| crystal | space group | case | theory | result | measured |
|---|---|---|---|---|---|
| Si4CSn3 | No. 25 | - | DFT-PBE | lattice constant a 3.922 Å; lattice constant b 8.075 Å; lattice constant c 5.653 Å; density 4.457 g/cm³; mean distance to the nearest neighbour 2.313 Å; mean distance from C to its 4 nearest neighbours 2.199 Å | - |
| WTiTe4 | No. 187 | point defect Sb(Te) (next to 3 W), substitution level 1/16 | rev-vdW-DF2 | lattice constant a 3.636 Å; lattice constant c 13.64 Å; mean distance from the doped site to its 3 nearest neighbours 2.770 Å; change in volume per atom -0.549 % | - |
| KAs4O6Cl | P6/mmm | Ge substituting for As, 1 in 12 | DFT-PBE | lattice constant a 5.360 Å; lattice constant c 9.227 Å; mean distance from the doped site to its 3 nearest neighbours 1.856 Å; change in volume per atom 0.891 % | - |
| SnGe | P-3m1 | - | DFT-r2SCAN | lattice constant a 4.325 Å; lattice constant c 14.20 Å | - |
| Al2Cu | No. 164 | - | DFT-PBE | lattice constant a 2.863 Å; lattice constant c 6.263 Å; density 4.389 g/cm³; mean distance to the nearest neighbour 2.581 Å; shortest distance between two atoms 2.581 Å | Al2Cu (khatyrkite, I4/mcm): density 4.42 g/cm³ (calculated from X-ray cell, natural crystal with minor Zn) |
| NbW2MoS8 | No. 156 | point defect Bi(W) (site 1 of 2), substitution level 1/6 | PBE+D3(BJ) | lattice constant a 3.254 Å; lattice constant c 23.92 Å; mean distance from the doped site to its 6 nearest neighbours 2.701 Å; change in volume per atom 3.684 % | - |
| w-BN | P63mc | - | DFT-PBE | lattice constant a 2.555 Å; lattice constant c 4.225 Å | a = 2.56, c = 4.23 Å (wurtzite) |
| ordered CdS0.5Se0.5 | No. 156 | - | DFT-PBE | lattice constant a 4.291 Å; lattice constant c 7.007 Å; density 4.992 g/cm³; mean distance to the nearest neighbour 2.600 Å; shortest distance between two atoms 2.572 Å | - |
| ZrTiCoSi2 | No. 119 | point defect Ta(Ti), x_Ta = 20% | DFT-PBEsol | lattice constant a 3.760 Å; lattice constant c 10.66 Å; mean distance from the doped site to its 8 nearest neighbours 2.561 Å; change in volume per atom 0.821 % | - |
| TiSi | Cmmm | Ge substituting for Si, 25% Ge | DFT-PBEsol | lattice constant a 3.618 Å; lattice constant b 4.229 Å; lattice constant c 3.787 Å; mean distance from the doped site to its 12 nearest neighbours 2.747 Å; change in volume per atom 2.555 % | - |
| Pb2CGe | No. 160 | - | DFT-PBE | lattice constant a 4.116 Å; lattice constant c 21.20 Å; density 7.994 g/cm³; mean distance to the nearest neighbour 2.444 Å; shortest distance between two atoms 2.305 Å | - |
| Ga8Te2Se3S3 | P3m1 | Ge substituting for Ga (site 2 of 8), 1 in 24 | PBE+D3(BJ) | lattice constant a 3.793 Å; lattice constant c 31.73 Å; mean distance from the doped site to its 4 nearest neighbours 2.628 Å; change in volume per atom 0.194 % | - |
| ferroelectric LiNbO3 | R3c | F substituting for O, 1 in 24 | DFT-r2SCAN | lattice constant a 5.147 Å; lattice constant c 13.90 Å; mean distance from the doped site to its 4 nearest neighbours 2.194 Å; change in volume per atom 0.564 % | - |
| Mo3TlTe3 | No. 176 | - | DFT-PBEsol | lattice constant a 9.390 Å; lattice constant c 4.560 Å | a = 9.428, c = 4.583 Å (diffraction) |
| Rh2O3 | No. 167 | - | DFT-PBE | lattice constant a 5.204 Å; lattice constant c 14.10 Å; density 7.648 g/cm³; mean distance to the nearest neighbour 2.060 Å; shortest distance between two atoms 2.060 Å | a = 5.108, c = 13.81 Å (powder), density 8.2 g/cm³ (rhombohedral) |
| MgLa6In | No. 1 | - | DFT-PBE | lattice constant a 3.751 Å; lattice constant b 6.846 Å; lattice constant c 11.13 Å; density 5.975 g/cm³; mean distance to the nearest neighbour 3.409 Å; mean distance from In to its 12 nearest neighbours 3.573 Å | - |
| rock-salt YAs | - | - | DFT-PBEsol | lattice constant a 5.750 Å | a = 5.796 Å (NaCl structure) |
| HfZrCN | R3m | B substituting for C, 1 in 7 | DFT-r2SCAN | lattice constant a 3.269 Å; lattice constant c 16.05 Å; mean distance from the doped site to its 6 nearest neighbours 2.322 Å; change in volume per atom 0.844 % | - |
| WRu3O8 | R-3 | F substituting for O (next to 3 Ru), 12.5% F | DFT-PBEsol | lattice constant a 6.912 Å; lattice constant c 8.504 Å; mean distance from the doped site to its 3 nearest neighbours 2.099 Å; change in volume per atom 2.022 % | - |
| LiBaBi | No. 189 | point defect Cd(Li), x_Cd = 11.1% | DFT-PBE | lattice constant a 8.410 Å; lattice constant c 5.083 Å; mean distance from the doped site to its 12 nearest neighbours 3.640 Å; change in volume per atom 0.614 % | - |
| orthorhombic CaZrO3 | Pnma | - | DFT-PBE | lattice constant a 5.808 Å; lattice constant b 8.073 Å; lattice constant c 5.621 Å; density 4.519 g/cm³; mean distance to the nearest neighbour 2.157 Å; mean distance from O to its 3 nearest neighbours 2.198 Å | a = 4.02 Å (perovskite, pseudocubic cell, on the paper's own axes), density 4.621 g/cm³ (perovskite type, X-ray cell volume) |
| ordered W0.5Mo0.5SeTe | No. 187 | point defect I(Se), substitution level 1/8 | rev-vdW-DF2 | lattice constant a 3.432 Å; lattice constant c 13.69 Å; mean distance from the doped site to its 3 nearest neighbours 2.800 Å; change in volume per atom 1.722 % | - |
| Zr3WRu2Si3 | No. 38 | - | DFT-PBEsol | lattice constant a 3.498 Å; lattice constant b 11.78 Å; lattice constant c 6.912 Å | - |
| LaCrO3 | No. 167 | - | DFT-PBE | lattice constant a 5.559 Å; lattice constant c 13.32 Å | a = 5.53, c = 13.354 Å (diffraction) |